DFT results

Task: estimate the HSE result for CsTaN2 [No. 122].
Answer: computed VBM–CBM gap 3.23 eV
Experimentally, CsTaN2 (Fd-3m) has a band gap of 2.2 eV (powder, diffuse reflectance).

Q: What does mBJ give for BaAg2O2 [I41/amd]?
A: The computed VBM–CBM gap is 2.39 eV.

Q: What does HSE give for Ti3V3C5N [No. 123]?
A: The computed VBM–CBM gap is 0.00 eV.

Task: estimate the HSEsol result for dimolybdenum nitride [No. 194].
Answer: computed VBM–CBM gap 0.00 eV
Experimentally, Mo2N (phase not stated) has a band gap of 0 eV (a metal, no gap).

Q: What does PBEsol+SOC give for cubic germanium telluride [No. 225] (remark: doubtful: the gap is so narrow that the bands may be crossed or inverted)?
A: The computed VBM–CBM gap is 0.08 eV.
In experiments on GeTe (R3m), the optical gap is 0.8 eV (crystalline, approximate absorption edge, probably Burstein-shifted above the true gap).

Q: What does HSE give for TaNiAl [No. 74] (with the lattice vectors of TaAgAl)?
A: The computed VBM–CBM gap is 0.00 eV.

Q: What does GGA-PBEsol give for Hf4N2AsSb [No. 187]?
A: The computed VBM–CBM gap is 0.00 eV.

Q: What does HSE give for CaCu [No. 63] (with the lattice vectors of SrCu)?
A: The computed VBM–CBM gap is 0.00 eV.

Task: estimate the DSH result for Mg2ZnO3 [No. 71].
Answer: computed VBM–CBM gap 6.32 eV

Task: estimate the HSE result for Sc2HfVO [No. 123] (remark: not the ground state).
Answer: computed VBM–CBM gap 0.00 eV

Task: estimate the TPSSh result for CuInI4 [No. 82].
Answer: computed VBM–CBM gap 2.14 eV

Task: estimate the HSE06+D3(BJ) result for tetraarsenic pentasulfide [No. 4] (with the lattice vectors of P4S5).
Answer: computed VBM–CBM gap 2.34 eV

Q: What does HSE give for InAl3AsSb3 [No. 8] (external pressure of 1 GPa)?
A: The computed VBM–CBM gap is 1.04 eV.

Q: What does PBE0 give for SrCaSe4 [No. 5]?
A: The computed VBM–CBM gap is 2.11 eV.

Q: What does r²SCAN give for Mg2Rh3In [Cmmm] (-2.25% uniaxial strain along [100])?
A: The computed VBM–CBM gap is 0.00 eV.

Task: estimate the LDA result for TiTaS3Se [No. 156] (with the lattice vectors of HfTaS3Se).
Answer: computed VBM–CBM gap 0.00 eV

Q: What does LDA give for SnTiMoS5Se [No. 8]?
A: The computed VBM–CBM gap is 0.00 eV.

Task: estimate the r²SCAN result for MnP-type vanadium monosulfide.
Answer: computed VBM–CBM gap 0.00 eV

Task: estimate the DD-r²SCANH result for coesite (silica) (under biaxial strain of +1.2% in the (100) plane).
Answer: computed VBM–CBM gap 10.17 eV
Experimentally, unstrained SiO2 (phase not stated) has a band gap of 9.0 eV (indirect).

Task: estimate the HSE result for K2OsO2Br3Cl [Fmm2].
Answer: computed VBM–CBM gap 3.18 eV

Task: estimate the HSE result for RbNaMgO2 [No. 15] (external pressure of 15 GPa).
Answer: computed VBM–CBM gap 5.39 eV

Q: What does LDA give for Rb2TeO2F4 [I4/m]?
A: The computed VBM–CBM gap is 3.37 eV.

Task: estimate the HSE result for Ge3SiO8 [No. 12].
Answer: computed VBM–CBM gap 4.40 eV

Q: What does HSE12s give for BaCaW2O8 [No. 82]?
A: The computed VBM–CBM gap is 5.95 eV.

Task: estimate the r²SCAN+rVV10 result for ScNi4Cu [No. 216] (external pressure of 6 GPa).
Answer: computed VBM–CBM gap 0.00 eV

Task: estimate the LDA result for ZrGe2C3 [No. 44] (with the lattice vectors of ZrSi2C3).
Answer: computed VBM–CBM gap 0.58 eV

Q: What does evGW0@r²SCAN give for boron monoselenide [No. 164]?
A: The computed VBM–CBM gap is 3.13 eV.

Task: estimate the r²SCAN result for SrMg2Lu [P4/mmm].
Answer: computed VBM–CBM gap 0.00 eV

Q: What does WC give for YAgSe2 [No. 12] (remark: doubtful: the result may owe much to the strain of another method's geometry)?
A: The computed VBM–CBM gap is 1.64 eV.

Q: What does r²SCAN+D3(BJ) give for Ba2As2O7 [Imma]?
A: The computed VBM–CBM gap is 0.95 eV.

Q: What does r²SCAN give for In5PAsSb3 [No. 44] (remark: doubtful: the gap is so narrow that the bands may be crossed or inverted)?
A: The computed VBM–CBM gap is 0.02 eV.

Q: What does LDA give for Mg2ZnN2 [No. 139]?
A: The computed VBM–CBM gap is 0.33 eV.